PBE+D3(BJ) predicts that CdPTe3 (C2/m) has a unit cell dimension a of 6.987 Å, a lattice constant b of 12.10 Å, a lattice parameter c of 7.431 Å, a density ρ of 5.837 g/cc, an average distance from each atom to its closest neighbor of 2.529 Å and a conventional unit cell angle β of 107.6 deg.

PBE gives In2GaAlN4 (Cm) (+2% uniaxial strain along [100]) a unit cell dimension a of 12.61 Å, a lattice constant b of 3.348 Å, a lattice parameter c of 5.871 Å, a density ρ of 5.832 g/cc, an average distance from each atom to its closest neighbor of 1.995 Å and a smallest first-neighbour distance of gallium of 1.935 Å.

PBEsol gives Hf2ZrNbO8 (Amm2) a unit cell dimension a of 3.560 Å, a lattice constant b of 7.124 Å, a lattice parameter c of 10.21 Å, a density ρ of 8.585 g/cc, an average distance from each atom to its closest neighbor of 2.057 Å and a smallest first-neighbour distance of zirconium of 2.077 Å.

PBEsol gives BaSr2O3 (barium strontium oxide) (P-3m1) (uniaxial strain ε = -3% along [0001]) a unit cell dimension a of 3.740 Å, a lattice parameter c of 8.857 Å, a density ρ of 5.582 g/cc, an average distance from each atom to its closest neighbor of 2.599 Å, a smallest first-neighbour distance of barium of 2.686 Å and a largest Ba–ligand distance in the first coordination shell of 2.686 Å.

PBEsol gives a free-standing 2D crystal of NbTaSe2S2I4 (in-plane uniaxial ε = +1.5%, ⊥ shortest lattice translation) a unit cell dimension a of 7.150 Å, a lattice constant b of 11.75 Å, an average distance from each atom to its closest neighbor of 2.540 Å, a z_max − z_min of the atomic positions of 4.362 Å, a smallest first-neighbour distance of niobium of 2.477 Å and a largest Nb–ligand distance in the first coordination shell of 2.959 Å.

PBE+D3(BJ) predicts that ZrSiTe (P4/nmm) has a unit cell dimension a of 3.715 Å, a lattice parameter c of 8.916 Å, a density ρ of 6.664 g/cc, an average distance from each atom to its closest neighbor of 2.774 Å, a smallest first-neighbour distance of zirconium of 2.799 Å and a largest Zr–ligand distance in the first coordination shell of 2.896 Å. Experimentally, ZrSiTe (P4/nmm) has a = 3.7, c = 9.51 Å and a density of 6.309 g/cm³ (tetragonal, X-ray density from lattice parameters).

r2SCAN predicts that Ba3Hf2O7 (barium hafnium oxide) (I4/mmm) (under 1.5 GPa) has a unit cell dimension a of 4.146 Å, a lattice parameter c of 21.69 Å, a density ρ of 7.844 g/cc, an average distance from each atom to its closest neighbor of 2.240 Å and a first-shell ⟨d⟩ at the Ba site of 2.892 Å.

PBE+U gives NaLi3Cr2O6 (sodium lithium chromium oxide) (P2/c) a unit cell dimension a of 5.253 Å, a lattice constant b of 8.802 Å, a lattice parameter c of 5.108 Å and a conventional unit cell angle β of 107.8 deg.

r2SCAN predicts that HfW2MoN4 (P-3m1) has a unit cell dimension a of 2.884 Å, a lattice parameter c of 11.60 Å, a density ρ of 13.87 g/cc, an average distance from each atom to its closest neighbor of 2.198 Å, a smallest first-neighbour distance of hafnium of 2.261 Å and a largest Hf–ligand distance in the first coordination shell of 2.261 Å.

PBEsol predicts that ordered Ga0.75Al0.25N (Pm) (uniaxial strain ε = +2.4% along [010]) has a unit cell dimension a of 5.120 Å, a lattice constant b of 3.240 Å, a lattice parameter c of 5.434 Å, a density ρ of 5.382 g/cc, an average distance from each atom to its closest neighbor of 1.924 Å and a smallest first-neighbour distance of nitrogen of 1.897 Å.

r2SCAN+rVV10 gives SrSnBr4 (strontium tin bromide) (P4/nmm) (under 1 GPa) a unit cell dimension a of 5.541 Å, a lattice parameter c of 11.66 Å, a density ρ of 4.880 g/cc, an average distance from each atom to its closest neighbor of 2.928 Å, a smallest first-neighbour distance of bromine of 2.684 Å and a largest Br–ligand distance in the first coordination shell of 3.478 Å.

PBE gives ordered NiSi0.25Ge0.75 (Pm) (uniaxial strain ε = +1.5% along [100]) a unit cell dimension a of 5.439 Å, a lattice constant b of 3.403 Å, a lattice parameter c of 5.799 Å, a density ρ of 7.438 g/cc, an average distance from each atom to its closest neighbor of 2.344 Å and a smallest first-neighbour distance of germanium of 2.351 Å.

PBE gives Mg4MnRh (P6222) a unit cell dimension a of 5.386 Å and a lattice parameter c of 13.78 Å.

PBEsol predicts that RhIrO4 (rhodium iridium oxide) (Cmmm) (under 4 GPa) has a unit cell dimension a of 6.263 Å, a lattice constant b of 6.311 Å, a lattice parameter c of 3.110 Å, a density ρ of 9.704 g/cc, an average distance from each atom to its closest neighbor of 1.934 Å and a smallest first-neighbour distance of iridium of 1.915 Å.

PBEsol gives SnSi4C5 (Cm) a unit cell dimension a of 10.52 Å, a lattice constant b of 3.167 Å, a lattice parameter c of 7.782 Å, a density ρ of 4.282 g/cc, an average distance from each atom to its closest neighbor of 1.905 Å and a conventional unit cell angle β of 119.5 deg.

PBE predicts that Sn3Si2Ge5 (R3m) (+0.8% uniaxial strain along [0001]) has a unit cell dimension a of 4.213 Å, a lattice parameter c of 52.35 Å, a density ρ of 4.800 g/cc, an average distance from each atom to its closest neighbor of 2.547 Å, a smallest first-neighbour distance of silicon of 2.449 Å and a largest Si–ligand distance in the first coordination shell of 2.647 Å.

PBE+D3(BJ) predicts that WMo2VS8 (tungsten molybdenum vanadium sulfide) (Pmm2) has a unit cell dimension a of 3.150 Å, a lattice constant b of 11.86 Å, a lattice parameter c of 5.462 Å, a density ρ of 5.559 g/cc, an average distance from each atom to its closest neighbor of 2.378 Å and a smallest first-neighbour distance of sulfur of 2.342 Å.

PBEsol predicts that CdHgZnTe3 (cadmium mercury zinc telluride) (P3m1) has a unit cell dimension a of 4.494 Å, a lattice parameter c of 11.03 Å, a density ρ of 6.555 g/cc, an average distance from each atom to its closest neighbor of 2.719 Å, a smallest first-neighbour distance of zinc of 2.626 Å and a largest Zn–ligand distance in the first coordination shell of 2.703 Å.

PBE+D3(BJ) gives SnVS3Se (P3m1) a unit cell dimension a of 3.513 Å, a lattice parameter c of 11.53 Å, a density ρ of 4.644 g/cc, an average distance from each atom to its closest neighbor of 2.499 Å, a smallest first-neighbour distance of selenium of 2.657 Å and a largest Se–ligand distance in the first coordination shell of 2.657 Å.

PBEsol predicts that MnS (manganese sulfide) (R-3m) (+1.6% (0001) biaxial strain) has a unit cell dimension a of 3.630 Å, a lattice parameter c of 8.530 Å, a density ρ of 4.454 g/cc, an average distance from each atom to its closest neighbor of 2.532 Å, a smallest first-neighbour distance of manganese of 2.532 Å and a largest Mn–ligand distance in the first coordination shell of 2.532 Å. In the lab, unstrained MnS (Fm-3m) shows a density of 3990 kg/m³, or 3.99 g/cm³ (298 K).

PBE gives WTiSi2 (P-6m2) a unit cell dimension a of 2.965 Å, a lattice parameter c of 7.888 Å, a density ρ of 7.958 g/cc and an average distance from each atom to its closest neighbor of 2.595 Å.

r2SCAN gives PdCoSbAs (Pmm2) (-1.2% (001) biaxial strain) a unit cell dimension a of 3.726 Å, a lattice constant b of 5.301 Å, a lattice parameter c of 6.817 Å, a density ρ of 8.929 g/cc, an average distance from each atom to its closest neighbor of 2.482 Å and a smallest first-neighbour distance of palladium of 2.599 Å.

LDA gives MgZnSe2 (P63mc) (+2.4% biaxial strain in the (0001) plane) a unit cell dimension a of 4.139 Å, a lattice parameter c of 13.04 Å, a density ρ of 4.250 g/cc, an average distance from each atom to its closest neighbor of 2.467 Å, a smallest first-neighbour distance of selenium of 2.423 Å and a largest Se–ligand distance in the first coordination shell of 2.560 Å.

PBE gives TaMoC2 (tantalum molybdenum carbide) (P4/mmm) a unit cell dimension a of 3.128 Å, a lattice parameter c of 4.425 Å, a density ρ of 11.54 g/cc, an average distance from each atom to its closest neighbor of 2.212 Å, a smallest first-neighbour distance of tantalum of 2.212 Å and a largest Ta–ligand distance in the first coordination shell of 2.212 Å.

PBEsol gives In2Ga3AlN6 (indium gallium aluminum nitride) (Cm) (-1.5% (100) biaxial strain) a unit cell dimension a of 17.24 Å, a lattice constant b of 3.227 Å, a lattice parameter c of 5.587 Å, a density ρ of 6.207 g/cc, an average distance from each atom to its closest neighbor of 1.942 Å and a smallest first-neighbour distance of indium of 2.075 Å.

r2SCAN+D3(BJ) gives 1T-TiSe2 (under 3 GPa) a unit cell dimension a of 3.490 Å, a lattice parameter c of 5.783 Å, a density ρ of 5.601 g/cc, an average distance from each atom to its closest neighbor of 2.527 Å, a smallest first-neighbour distance of titanium of 2.527 Å and a largest Ti–ligand distance in the first coordination shell of 2.527 Å. Experimentally, TiSe2 (1T, P-3m1) at ambient pressure has a = 3.537, c = 6.007 Å (powder). Experimentally, TiSe2 (hexagonal, P-3m1) at ambient pressure has a density of 5.26 g/cm³.

PBE+D3(BJ) predicts that Sb2AsPF (C2/m) (+2% (001) biaxial strain) has a unit cell dimension a of 11.11 Å, a lattice constant b of 3.996 Å, a lattice parameter c of 11.18 Å, a density ρ of 5.500 g/cc, an average distance from each atom to its closest neighbor of 2.378 Å and a smallest first-neighbour distance of arsenic of 2.482 Å.

r2SCAN predicts that NiAgCu2 (I-4m2) (-2.4% uniaxial strain along [110]) has a unit cell dimension a of 3.663 Å, a lattice parameter c of 7.475 Å, a density ρ of 9.726 g/cc, an average distance from each atom to its closest neighbor of 2.560 Å, a smallest first-neighbour distance of copper of 2.560 Å and a largest Cu–ligand distance in the first coordination shell of 2.620 Å.

PBE gives layered hexagonal AlN a unit cell dimension a of 3.315 Å, a lattice parameter c of 4.174 Å, a density ρ of 3.426 g/cc and an average distance from each atom to its closest neighbor of 1.914 Å. When AlN (point group 6mm, P63mc) is measured, the density is 3.26 g/cm³.

PBE predicts that TaWAl10 (P312) has a unit cell dimension a of 4.949 Å, a lattice parameter c of 8.966 Å, a density ρ of 5.540 g/cc and an average distance from each atom to its closest neighbor of 2.770 Å.

PBEsol gives RbSr2AsI2 (P-6m2) a unit cell dimension a of 4.519 Å, a lattice parameter c of 12.95 Å, a density ρ of 4.274 g/cc and an average distance from each atom to its closest neighbor of 3.319 Å.

PBEsol predicts that Pb2HfSnO6 (lead hafnium tin oxide) (I4/m) (under 8 GPa) has a unit cell dimension a of 5.636 Å, a density ρ of 10.34 g/cc and an average distance from each atom to its closest neighbor of 2.144 Å.